First-principles data

We ran MACE-MPA-0 (machine-learned potential) on AuGaGeSe4 (I-4) and found that its cell volume per atom is 26 A^3/atom.

We ran revPBE on Y2AlInN4 (Pmm2) and found that its cell volume per atom is 13 A^3/atom.

We ran PET-OMat-S (machine-learned potential) on tetragonal LaC2 and found that its cell volume per atom is 17 A^3/atom. In experiments on it, the volume is 16.95 Å³/atom (diffraction).

When Ga5N2Sb2As (C2) is calculated with PBEsol, the cell volume per atom is 19 A^3/atom.